formula & symmetry & system & lab value & functional & atomic volume [Å³/atom] \\
\hline
Hf1 Se4 Zr1 & #12 & - & - & r2SCAN+rVV10 & 26.1 \\
Cl6 Na2 Te1 & #148 & - & - & r2SCAN+rVV10 & 26.2 \\
AgIn$_{0.9}$Al$_{0.1}$O$_{2}$ & #166 & disordered solid solution & - & r2SCAN & 14.3 \\
In0.104Ga0.896Se & P-6m2 & random alloy & - & r2SCAN+rVV10 & 25.1 \\
Ni$_{1.25}$Mg$_{0.75}$V$_{2}$O$_{7}$ & #14 & disordered solid solution & - & r2SCAN+U & 11.5 \\
Ta$_{0.762}$Nb$_{0.238}$Te$_{2}$ & #12 & disordered solid solution & - & r2SCAN+rVV10 & 26.7 \\
PdS$_{0.5}$Se$_{1.5}$ & #61 & disordered solid solution & - & r2SCAN+rVV10 & 21.3 \\
Mg3 Se1 Te2 & #9 & - & - & r2SCAN+rVV10 & 30.7 \\
Mg$_{0.75}$Cr$_{0.25}$S & #225 & disordered solid solution & - & r2SCAN & 17.4 \\
Ba3 Cr1 O5 & #140 & - & - & r2SCAN+U & 17.3 \\
Mo1 Se1 Te1 & #164 & - & - & r2SCAN+rVV10 & 23.1 \\
triclinic La$_{2}$W$_{2}$O$_{9}$ & - & - & volume 13.37 Å³/atom (293 K, diffraction) & r2SCAN & 13.5 \\
Co1 P2 W1 & #194 & - & - & r2SCAN & 13.1 \\
Ag1 Ga1 Te3 Zn1 & #8 & - & - & r2SCAN+rVV10 & 29.5 \\
Mg1 O8 V3 Zn2 & #12 & - & - & r2SCAN+U & 10.5 \\
CuW$_{0.75}$Mo$_{0.25}$O$_{4}$ & #2 & disordered solid solution & - & r2SCAN & 11.1 \\
GdV$_{0.375}$Al$_{0.625}$O$_{3}$ & #62 & disordered solid solution & - & r2SCAN+U & 10.8 \\
O5 Ti2 Y1 & #59 & - & - & r2SCAN & 12.7 \\
ZnSn0.5Ge0.5P2 & I-42d & random alloy & - & r2SCAN & 21.2 \\
α-GeTe & R3m & - & GeTe (Fm-3m): volume 26.81 Å³/atom (diffraction) & r2SCAN+rVV10 & 27.2 \\
Cu$_{0.625}$Ag$_{0.375}$AlSe$_{2}$ & #122 & disordered solid solution & - & r2SCAN & 22.7 \\
rosiaite-type CaSb$_{2}$O$_{6}$ & - & - & volume 13.27 Å³/atom (294 K, diffraction) & r2SCAN & 13.4 \\
LaTi$_{0.25}$Rh$_{0.75}$O$_{3}$ & #62 & disordered solid solution & - & r2SCAN+U & 12.6 \\
Mg3 Se2 Te1 & #9 & - & - & r2SCAN+rVV10 & 28.3 \\
Sc3 Te4 & #12 & - & - & r2SCAN+rVV10 & 28.5 \\
Ta$_{2.25}$V$_{0.75}$B$_{2}$ & #127 & disordered solid solution & - & r2SCAN & 11.9 \\
Fe2 Rh1 Se4 & #12 & - & - & r2SCAN+rVV10 & 19.4 \\
spinel CoRh$_{2}$O$_{4}$ & - & - & - & r2SCAN+U & 11.1 \\
Lu$_{1.3}$Sc$_{0.7}$Si$_{2}$O$_{7}$ & #12 & disordered solid solution & - & r2SCAN & 12.2 \\
ScMn$_{0.222}$Ag$_{0.778}$Ge & #189 & disordered solid solution & - & r2SCAN & 18.2 \\
ilmenite-type NiTiO$_{3}$ & - & - & volume 10.11 Å³/atom (diffraction) & r2SCAN+U & 10.1 \\
Cu$_{0.375}$Ag$_{0.625}$GaS$_{2}$ & #122 & disordered solid solution & - & r2SCAN & 20.4 \\